First-principles data

[PBE+D3] BaEr2ZnO5 in Pnma (remark: 4f levels left out): calculated minimum direct band gap = 3.13 eV
[B3LYP] SiP2O7 in Pa-3, no. 205: calculated minimum direct band gap = 8.08 eV
[SCAN] ZrGeO4 in I4_1/a, no. 88: calculated minimum direct band gap = 4.63 eV
[B3LYP] K4Nb6O17 in Pna2_1, no. 33, single point on the r2SCAN geometry: calculated minimum direct band gap = 4.65 eV; vs experiment: band gap = 3.4 eV (layered structure)
[HSEsol] Y2Mo4O15 in P2_1/c, no. 14: calculated minimum direct band gap = 5.01 eV
[HSE06 hybrid DFT] M'-YTaO4: calculated minimum direct band gap = 6.16 eV; vs experiment: YTaO4 (C2/c): optical gap = 5.0 eV (single crystal, absorption edge from Tauc plots of polarized transmittance)
[DD-RSH-CAM with spin-orbit coupling] In6S7 in P2_1/m, no. 11, single point on the r2SCAN geometry: calculated minimum direct band gap = 0.93 eV; vs experiment: band gap = 0.93 eV (optical band-edge spectroscopy)
[HSE06 hybrid DFT] GaCl3 in C2/m, no. 12: calculated minimum direct band gap = 5.85 eV
[G0W0@r²SCAN] ilmenite NaBiO3 in R-3, no. 148, single point on the r2SCAN geometry: calculated minimum direct band gap = 3.18 eV
[HSE06 hybrid DFT] Gd3Ga5O12 in Ia-3d, on the r2SCAN structure: calculated minimum direct band gap = 5.17 eV; vs experiment: band gap = 5.66 eV (single crystal, spectroscopic ellipsometry and transmittance)
[HSE06 with spin-orbit coupling] La4InSbS9 in P4_12_12, no. 92, single point on the r2SCAN geometry: calculated minimum direct band gap = 3.15 eV; vs experiment: optical gap = 2.07 eV
[vdW-DF2] cubic CaZrO3: calculated minimum direct band gap = 3.71 eV
[r²SCAN0] Pb4V2O4(Se2O5)(SeO3)4 in Fdd2, no. 43: calculated minimum direct band gap = 4.67 eV
[B3LYP] Rh2S3 in Pbcn: calculated minimum direct band gap = 1.52 eV; vs experiment: band gap = 0.8 eV (300 K, thermal activation)
[optB88-vdW] BiSeI in Pnma, no. 62: calculated minimum direct band gap = 1.43 eV; vs experiment: BiSeI (Pnma): smallest direct gap = 1.39 eV (film, room-temperature photoluminescence peak)
[r²SCAN+rVV10] tetradymite-type Sb2Te2Se in R-3m, no. 166: calculated minimum direct band gap = 0.19 eV; vs experiment: band gap = 0.34 eV (296 K, optical transmission)